How well do first-principles methods describe C6H2Cl4 (P21/c)?

Volume: calculated: rVV10 15.5 Å³/atom; r2SCAN+rVV10 15.1 Å³/atom; LDA 14.25 Å³/atom | lab: 15.68 Å³/atom (173 K, diffraction)